{"formula": "intermetallic CoCu2In", "sg": "P4/mmm", "case": "in the PdCu2In lattice", "xc": "TASK", "density of electronic states g(E) within roughly 0.2 eV on either side of the Fermi level [states/eV per atom]": 0.286, "mean magnitude of the group velocity on the Fermi surface [10⁵ m/s]": 7.205, "spin polarization near EF [%]": -6.72, "maximum site-projected spin moment [μB]": 1.983}
{"formula": "zirconium nickel antimonide ZrNi2Sb", "sg": "P6_3/mmc", "xc": "WC", "density of electronic states g(E) within roughly 0.2 eV on either side of the Fermi level [states/eV per atom]": 0.754}
{"formula": "rhombohedral AlBiO3", "xc": "LDA", "heat of formation [eV atom⁻¹]": -2.46}
{"formula": "ZnCd2SeTe2", "sg": "I-4m2", "xc": "r²SCAN", "mh* (harmonic average over directions) [mₑ]": 0.223}
{"formula": "indium bismuth antimonide In4BiSb3", "sg": "I4mm", "case": "at 1.5 gigapascals", "xc": "MACE-MPA-0 (machine-learned potential)", "softest optical mode frequency at q = 0 (negative if unstable) [cm⁻¹]": 31.93}
{"formula": "Zn3MgSe2Te2", "sg": "P3m1", "case": "biaxial ε∥ = -3.6%, (0001) plane", "xc": "LDA", "strain-induced change in total energy [meV atom⁻¹]": 25.02, "average in-plane stress (tensile positive) [GPa]": -4.324}
{"formula": "intermetallic Ti3MoRu2", "sg": "Cmmm", "xc": "LDA", "density of electronic states g(E) within roughly 0.2 eV on either side of the Fermi level [states/eV per atom]": 0.767}
{"formula": "intermetallic SrPt2Zn3", "sg": "P6/mmm", "xc": "SevenNet-l3i5 (machine-learned potential)", "remark": "without LO-TO splitting", "maximum zone-center phonon frequency (no LO-TO splitting) [cm⁻¹]": 213}
{"formula": "La6Sb3Se2S", "sg": "C2/m", "case": "+3% axial strain in the [010] direction", "xc": "CHGNet 0.3.0 (machine-learned potential)", "softest optical mode frequency at q = 0 (negative if unstable) [cm⁻¹]": -53.42}
{"formula": "GaIn2AsSb2", "sg": "P-4m2", "case": "at 8 gigapascals", "xc": "AM05", "volume per atom [Å^3/atom]": 27.0}
{"formula": "Ga3AlAsSb3", "sg": "Pmm2", "case": "-1.2% biaxial strain in the (100) plane", "xc": "SevenNet-0 (machine-learned potential)", "strain-induced change in total energy [meV atom⁻¹]": 2.015, "average in-plane stress (tensile positive) [GPa]": -0.955}
{"formula": "ZrAgRb2OF5", "sg": "I4mm", "xc": "sX-LDA", "volume per atom [Å^3/atom]": 16.7}
{"formula": "zirconium nitride Zr3N2", "sg": "R-3m", "case": "at 4.5 gigapascals", "xc": "PBEsol", "remark": "doubtful: the average over energy may be far from the value at the Fermi level itself, and can even change the other way", "density of electronic states g(E) within roughly 0.2 eV on either side of the Fermi level [states/eV per atom]": 0.538}
{"formula": "Mg2LaBiO6", "sg": "R-3", "xc": "HSE06", "calculated VBM–CBM gap [eV]": 3.66}
{"formula": "Ru2Ni2Sr2SiGe3", "sg": "C2", "xc": "r²SCAN", "volume per atom [Å^3/atom]": 18.3}
{"formula": "intermetallic MgIrGa", "sg": "I4mm", "case": "biaxial ε∥ = +1%, (001) plane", "xc": "PET-OMat-S (machine-learned potential)", "strain-induced change in total energy [meV atom⁻¹]": 1.176, "average in-plane stress (tensile positive) [GPa]": 1.238}
{"formula": "In2GaAlSb3As", "sg": "P1", "xc": "MACE-MPA-0 (machine-learned potential)", "Hill shear modulus [GPa]": 21.77, "VRH-averaged elastic modulus E [GPa]": 56.50, "highest Gamma-point phonon wavenumber of the calculated cell [cm⁻¹]": 309.1, "excess enthalpy over a mechanical mixture of Cm In3AlSb3As and Cm Ga3AlSb3As [meV atom⁻¹]": 1.454, "Hill-averaged Poisson ratio": 0.298, "Vickers hardness HV from an empirical formula [GPa]": 3.287}
{"formula": "intermetallic Cu3Ag", "sg": "I4/mmm", "xc": "PBEsol", "softest optical mode frequency at q = 0 (negative if unstable) [cm⁻¹]": 126.9, "basal-plane ρe-ph at 300 K [μΩ·cm]": 2.133, "e-ph resistivity at 300 K (I ∥ c) [μΩ·cm]": 1.979, "total EPC strength λ": 0.139, "mean free path of electrons at 300 K [nm]": 36.44}
{"formula": "Sc2Zr3Zn2", "sg": "R3m", "xc": "HSE06", "volume per atom [Å^3/atom]": 20.9}
{"formula": "barium strontium lead oxide BaSrPb2O6", "sg": "Imm2", "xc": "HSE06", "heat of formation [eV atom⁻¹]": -1.68}
{"formula": "Ni2Ge", "sg": "P63/mmc", "case": "+2% biaxial strain in the (0001) plane", "xc": "PBEsol", "remark": "without LO-TO splitting", "maximum zone-center phonon frequency (no LO-TO splitting) [cm⁻¹]": 276}
{"formula": "Ag2ZnSiO4", "sg": "Pc", "case": "-0.5% uniaxial strain along [001]", "xc": "r²SCAN", "volume per atom [Å^3/atom]": 13.0, "measured": "unstrained Ag2ZnSiO4 (Pc): volume = 12.98 Å³/atom (diffraction)"}
{"formula": "Nb (columbium)", "sg": "Fddd", "case": "under biaxial strain of +1.5% in the (010) plane, other dimensions fixed", "xc": "MGGAC", "calculated VBM–CBM gap [eV]": 0.00, "measured": "unstrained Nb (Im-3m): band gap = 0 eV (a metal, no gap)"}
{"formula": "vanadium boride V3B4", "sg": "Immm", "xc": "AM05", "remark": "doubtful: it includes the strain energy of another functional's geometry", "heat of formation [eV atom⁻¹]": -0.90, "measured": "formation enthalpy = -486.6 kJ/mol (298 K)"}